DFT results

ReFe3 (space group P63/mmc), (0001) surface, 8.1 Å film / GGA-PBEsol / work function 5.05 eV
Cs2Rb2Cl3Br (space group Pmm2, #25), in-plane biaxial strain of +0.8%, (100)-oriented, i.e. {110} in the tetragonal setting / LDA / computed widest gap near the Fermi level 4.197 eV / computed gap between filled and empty levels 4.197 eV
TaMo (space group Cmmm, #65), (010) surface plane, d_slab = 13.8 Å / EAM (force field) / surface energy 2.15 J/m2
TiNbCuAl5 (space group P4/mmm), neutral Nb-on-Ti antisite, 32-atom cell, from the pure elements / r²SCAN / formation energy -0.05 eV
InAlGaAs3 (space group C2221, #20), (110) surface plane, d_slab = 16.5 Å / GGA-PBE / ionization energy 4.60 eV
CoTi, slab cut parallel to the (110) plane, t ≈ 8 Å, outermost Ti atoms replaced with Pt / revPBE / work function 4.74 eV
SnGeO4 (space group Cmmm, #65), (100) surface plane, d_slab = 12.9 Å / LDA / ionization energy 8.29 eV
GeSi7 (space group P-4m2, #115), neutral germanium on the silicon site (site 2 of 4), in-plane strain: -3% biaxial, plane: (001), cell size: 32 atoms, μ_Si at the Si-rich limit / SevenNet-l3i5 (machine-learned potential) / formation energy -0.16 eV
InGaZnO4 (space group R3m, #160), neutral missing oxygen atom (next to 1 Ga and 3 Zn), supercell of 28 atoms / GGA-PBE / computed widest gap near the Fermi level 0.658 eV / computed gap between filled and empty levels 0.658 eV; vs experiment: undoped InGaZnO4 (R-3m): band gap 3.27 eV (powder, optical gap)
GeSi2N4 (space group P21/m, #11), (010) surface plane, d_slab = 7.4 Å / GGA-PBE / ionization energy 5.82 eV
Cu2ZnSnSe4 (space group I-42m, #121), nickel at the copper position, 1 in every 8 substituted / MACE-MPA-0 (machine-learned potential) / substitution energy 0.47 eV
Ga3Al2As5 (space group Cm), Cd substituting for Ga (site 1 of 3), 1 in 9 / r²SCAN (remark: doubtful) / substitution energy 1.22 eV
IrNi2Au (space group Pmmm, #47), (110) surface plane, d_slab = 6.5 Å / LDA (remark: doubtful) / work function 5.57 eV
half-Heusler TiCoSb, (110) surface plane, d_slab = 10.4 Å / PET-OMat-S (machine-learned potential) / surface energy 1.73 J/m2
ZrTiSi2 (space group Pmn21, #31), (010) surface plane, d_slab = 6.8 Å / GGA-PBEsol (remark: doubtful: it includes the strain energy of another functional's geometry) / surface energy 2.59 J/m2
WMoS3Te (space group Pmn21, #31), free-standing 2D crystal, 2 layers thick / vdW-DF2 (remark: doubtful) / electron affinity 5.55 eV
B2 RuTi (space group Pm-3m) / PET-OMat-S (machine-learned potential) / volume 14.6 Å³/atom; vs experiment: volume 14.47 Å³/atom (diffraction)
HfTi3, slab cut parallel to the (0001) plane, around 9 Å in thickness / GGA-PBEsol / lattice constant a 5.959 Å / mean distance to the nearest neighbour 2.751 Å / height between the outermost atoms 6.876 Å
Ga2AlP3 (space group I-4m2, #119), (100) surface plane, d_slab = 7.7 Å / HSE06@PBE / computed smallest direct gap 2.577 eV
rock-salt NiO / r²SCAN (remark: not the ground state) / computed band gap 0.61 eV; vs experiment: band gap 3.7 eV (rock salt)
Cu3AgI4 (space group P-43m, #215) / MACE-MPA-0 (machine-learned potential) / shear modulus (Hill average) 10.34 GPa / Young's modulus (Hill average) 28.27 GPa / highest zone-centre vibration of the computed cell 127.0 cm⁻¹ / energy of mixing from CuI and AgI in the F-43m structure 10.37 meV/atom
InAlS3 (space group R3c, #161), (11-20) surface plane, d_slab = 9.5 Å / LDA (remark: doubtful: it includes the strain energy of another functional's geometry) / surface energy 0.72 J/m2
Y3Al2InN6 (space group P3m1, #156) / GGA-PBE (remark: doubtful: it includes the strain energy of another functional's geometry) / energy of mixing from YAlN2 and YInN2 in the P3m1 structure 17.28 meV/atom
SrCd2As2 (space group P-3m1, #164), (10-11) surface plane, d_slab = 10.2 Å / HSE06@PBE / computed band gap 1.25 eV
β-GaSe (space group P63/mmc), sheet, 4 layers / HSE / computed smallest direct gap 1.998 eV; vs experiment: bulk GaSe (P63/mmc): smallest direct gap 1.97 eV (powder, diffuse reflectance)
RuRhAgAl (space group F-43m), Mn substituting for Ru, 1 in 8 / GGA-PBE / lattice constant a 6.190 Å / mean distance from the doped site to its 8 nearest neighbours 2.709 Å / change in volume per atom 0.339 %
Ta2O5 (space group Cmmm, #65), (010) surface plane, d_slab = 13.1 Å / LAK (remark: doubtful: it includes the strain energy of another functional's geometry) / surface energy 0.76 J/m2
FeAl (space group Pm-3m), (110) surface, 8.0 Å film / GGA-PBEsol / surface energy 2.27 J/m2
Li3NbS4 (space group P-43m), Ag substituting for Li, 1 in 12 / r²SCAN (remark: doubtful) / change in volume per atom -0.299 %
Ta6SnSb (space group Pm-3, #200) / SevenNet-l3i5 (machine-learned potential) / bulk modulus 181 GPa
Sb4AsTe4Br, sheet / HSE06@PBE (remark: doubtful) / ionization energy 5.36 eV
Ba2Sn (space group Pnma, #62), indium at the tin position, 1 in every 8 substituted / GGA-PBEsol (remark: doubtful) / net spin moment of the cell 0.230 μB / largest spin moment on one atom 0.029 μB